- Mo-Co-Ir compound Mo₆CoIr (Pm-3), +0.75% biaxial strain in the (111) plane: PBE computed energy gap 0.00 eV
- magnesium zinc oxide (MgZnO₂) (I-42d): PBE+D3(BJ) computed energy gap 2.08 eV [experimental value: MgZnO2 (alloy, P63mc): band gap = 4.5 eV (film)]